[r2SCAN] YInAlGaO6 [R3, #146], (0001) in-plane biaxial strain of -0.5%: perpendicular strain ε⊥ along the (0001) normal = 0.428 %
[GW (G0W0 from LDA)] cubic perovskite SrTiO3, uniaxial [111] strain of +1.2%: calculated band gap = 3.42 eV; vs experimental value: unstrained SrTiO3 (Pm-3m): band gap 3.2 eV (powder, photoelectrochemical photocurrent spectrum)